Computed values

compound; symmetry; lab value; functional; result
CaMgSi; Pnma; a = 7.441, b = 4.41, c = 8.292 Å (100 K, diffraction, on the paper's own axes); SCAN; "lattice constant a 7.452 Å; lattice constant b 4.409 Å; lattice constant c 8.236 Å"
Pb2V2O5(SeO3)2; P-1; -; vdW-DF2; "lattice constant a 7.041 Å; lattice constant b 7.383 Å; lattice constant c 10.185 Å; cell angle α 97.04 degrees; cell angle β 92.64 degrees; cell angle γ 94.88 degrees"
CuSe3Br; Pmna; a = 14.363, b = 4.488, c = 7.696 Å (diffraction, on the paper's own axes); MS2; "lattice constant a 14.308 Å; lattice constant b 4.857 Å; lattice constant c 7.516 Å"
NiTa2O6; P42/mnm; a = 4.722, c = 9.15 Å (tri-rutile, powder, diffraction); B3LYP; "lattice constant a 4.769 Å; lattice constant c 9.176 Å"
SrAuSi3; I4mm; a = 4.409, c = 9.947 Å; PBEsol; "lattice constant a 4.391 Å; lattice constant c 9.861 Å"
PtHg2; P4/mmm; a = 4.68, c = 2.91 Å; PBE+D3; "lattice constant a 4.744 Å; lattice constant c 2.959 Å"
SnF4; I4/mmm; a = 4.05, c = 7.93 Å (tetragonal); revPBE+D3; "lattice constant a 4.162 Å; lattice constant c 8.293 Å"
C15 NbCo2; -; a = 6.784 Å (X-ray powder diffraction); RPBE; lattice constant a 6.777 Å